Within GGA-PBE, Bi1 Nb2 S4 Sb1 (P-3m1) (biaxial ε_∥ = +1%, (0001) plane) (remark: doubtful) is found to have a density of states within about 0.2 eV of the Fermi level of 0.226 states/eV per atom.
Within AM05, Ge2 Si2 Ta1 Ti3 (Pmmm) is found to have a density of states within about 0.2 eV of the Fermi level of 0.633 states/eV per atom.
Within SevenNet-l3i5 (machine-learned potential), PtPdSi2 (P21/m) (+2.25% shear strain between [010] and [001]) is found to have an energy relative to the unstrained cell of 0.830 meV/atom and a shear stress of 0.766 GPa.
MgZnSe2 (R3m) was studied in GGA-PBE, where its volume equals 25.2 Å³/atom.
Within LDA, Ge1 Li2 O6 W1 (R-3) (biaxial ε_∥ = +2.4%, (10-10) plane) is found to have a calculated band gap of 2.44 eV.
Within PBE+D3(BJ), Cl2 Li2 Nb1 P2 Ta1 (P-6m2) is found to have a density of 5.345 g/cm³, a mean distance to the nearest neighbour of 2.470 Å, a lattice constant a of 3.333 Å, a lattice constant c of 40.73 Å and a mean distance from the P site to its 6 nearest neighbours of 2.427 Å.
Within r2SCAN+D3(BJ)-ATM, Mo1 Se1 Te1 (R3m) is found to have a bulk modulus of 43 GPa.
Ga1 In1 Lu2 O6 (P-6m2) was studied in MACE-MPA-0 (machine-learned potential), where its bulk modulus equals 158 GPa.
In the lab, Ga1 N1 (P63mc) shows a band gap of 3.39 eV (bulk). Ga1 N1 (P-6m2) was studied in B3LYP, where its calculated band gap equals 2.90 eV.
Measurements on Fe0.5Ni0.5 (alloy, Fm-3m) find an ordered moment of 2.54 μB (single crystal, for Fe, 300 K, disordered, neutron scattering). L10 NiFe was studied in LDA, where its density of states within about 0.2 eV of the Fermi level equals 0.595 states/eV per atom, its mean Fermi velocity equals 4.863 10⁵ m/s, its spin polarisation near the Fermi level equals -39.98 % and its largest spin moment on one atom equals 2.666 μB.
As measured, ZrAl3 (I4/mmm) has a melting point of 1850 K (roughly). Within r²SCAN, D023 ZrAl3 is found to have a density of states within about 0.2 eV of the Fermi level of 0.253 states/eV per atom and a melting point of 1930 K.
MgCuO2 (P-6m2) was studied in GGA-PBE, where its density of states within about 0.2 eV of the Fermi level equals 0.455 states/eV per atom and its mean Fermi velocity equals 2.890 10⁵ m/s.
Within PBE+U, Na2CdVF7 (Imma) is found to have an energy of formation of -2.94 eV/atom.
ScYN2 (P3m1) was studied in GGA-PBEsol, where its mean electron mass equals 0.68 m_e.
Al3 Ga1 O6 (R3) was studied in GGA-PBEsol, where its density equals 4.623 g/cm³, its mean distance to the nearest neighbour equals 1.874 Å, its lattice constant a equals 4.835 Å, its lattice constant c equals 13.13 Å and its mean distance from the Al site to its 6 nearest neighbours equals 1.922 Å.
Within GGA-PBEsol, N1 Ti1 (keeping the HfN lattice) is found to have a density of states within about 0.2 eV of the Fermi level of 0.568 states/eV per atom and a mean Fermi velocity of 5.620 10⁵ m/s.
Ge3 Si5 Sn2 (R3m) (biaxial ε_∥ = -0.75%, (0001) plane) was studied in PET-OMat-S (machine-learned potential), where its energy relative to the unstrained cell equals 1.123 meV/atom and its mean in-plane stress, positive in tension equals -1.014 GPa.
F6 K1 Rb2 Sc1 (I4/m) was studied in LDA, where its energy of formation equals -3.68 eV/atom.
Measurements on unstrained ZnTe (cubic, F-43m) find a density of 5.636 g/cm³ (single crystal, 298 K). Measurements on unstrained ZnTe (hexagonal high-temperature form, P63mc) find a = 4.31, c = 7.09 Å (high-temperature form, above 430 C). Within GGA-PBE, wurtzite ZnTe (P63mc) (biaxial ε_∥ = -0.5%, (0001) plane) is found to have a lattice constant a of 4.338 Å, a lattice constant c of 7.194 Å, a density of 5.467 g/cm³, a mean distance to the nearest neighbour of 2.667 Å, a shortest distance from Te to its first shell of neighbours of 2.667 Å and a longest distance from Te to its first shell of neighbours of 2.680 Å.
Within MACE-MPA-0 (machine-learned potential), Mg1 O5 Ti2 (Cmc21) is found to have an energy relative to the Cmcm structure of 18.03 meV/atom.
Ga2 In1 N3 (P-3m1) (ε_[11-20] = +1%, uniaxial) was studied in GFN1-xTB (tight binding), where its energy relative to the unstrained cell equals 0.586 meV/atom and its uniaxial stress, positive in tension equals 1.574 GPa.
SnGe (P63mc) was studied in PW91 (remark: doubtful: it includes the strain energy of another functional's geometry), where its energy relative to the I-4m2 structure equals -167.4 meV/atom.
Hg2 S1 Se1 (R-3m) (keeping the Pb2SSe lattice) was studied in LDA, where its density of states within about 0.2 eV of the Fermi level equals 0.675 states/eV per atom and its mean Fermi velocity equals 3.981 10⁵ m/s.
Within GGA-PBE, B2 ZrCo (Pm-3m) is found to have a net moment of 0.46 μB/atom.